DFT results

demicheleite-(Cl) (bismuth sulfochloride) was studied in optB88-vdW, where its atomic volume equals 27 Å^3/atom. As measured, it has a volume of 25.79 Å³/atom (diffraction).
Within PET-MAD-S 1.6 (machine-learned potential), lead metaantimonate (P3̄1m, trigonal) (ε_biax = +0.5% in the (112̄0) plane) is found to have an atomic volume of 15 Å^3/atom. Measurements on unstrained PbSb2O6 (P-31m) find a volume of 14.54 Å³/atom (diffraction).
YGaAlN₃ (Cm, monoclinic) was studied in PBE, where its atomic volume equals 13 Å^3/atom.
Within PBE, B1 lithium chloride is found to have an atomic volume of 17 Å^3/atom. In the lab, it shows a volume of 17.00 Å³/atom (diffraction).